Simulation summary

CsYHgSe3 (Cmcm) / PBE / volume: 32.8 Å³/atom; vs measured: volume = 30.65 Å³/atom (153 K, diffraction)